DFT results

Ca2LaNaSe4 (space group Cmmm)
functional: PET-OMAD-S (machine-learned potential)
bulk modulus: 42 GPa

Ga4SeS3 (space group P1)
functional: HSE06+D3
volume: 22.8 Å³ per atom

In3Na2TiO6 (space group C2/m)
functional: r2SCAN
net magnetic moment: 0.08 μB per atom

CoNi (space group P4/nmm)
functional: HSE06
net magnetic moment: 1.34 μB per atom
measured: CoNi (alloy, Fm-3m): saturation moment per atom 1.235 μB (magnetic induction)

CsAgS3 (space group C2/c), biaxial ε∥ = +1%, (001) plane
functional: evGW0@r2SCAN
calculated band gap: 3.30 eV

Ta2CrSi2C5 (space group P3m1)
functional: SCAN+rVV10
remark: doubtful: it includes the strain energy of another functional's geometry
formation energy: 0.07 eV per atom

NbMoWSSe5 (space group Cm), biaxial ε∥ = +3.6%, (001) plane
functional: r2SCAN+D3(BJ)
longest distance from Se to its first shell of neighbours: 2.627 Å
strain normal to the (001) plane: -1.618 %

La2Ni3MnSn4 (space group P-4m2)
functional: PET-OMat-S (machine-learned potential)
remark: not the ground state
formation energy: -0.50 eV per atom

Ta2MoS5Se (space group Cm), applied [100]–[010] shear of +3%
functional: r2SCAN+D3(BJ)
density of states within about 0.2 eV of the Fermi level: 0.584 states/eV per atom
energy relative to the unstrained cell: 3.865 meV/atom
shear stress: 2.180 GPa

Pt4RhCu5 (space group C2/m)
functional: r2SCAN
density: 14.87 g/cm³
mean distance to the nearest neighbour: 2.612 Å
lattice constant a: 13.58 Å
lattice constant b: 3.810 Å
lattice constant c: 5.294 Å
β of the conventional cell: 101.6 °

Ag2GeTe3 (space group Cmc2_1), biaxial ε∥ = -4.5%, (100) plane
functional: HSE06
calculated smallest direct gap: 0.807 eV
energy relative to the unstrained cell: 25.85 meV/atom
mean in-plane stress, positive in tension: -2.630 GPa

CaAgAs (space group P-6m2)
functional: PBEsol
formation energy: -0.69 eV per atom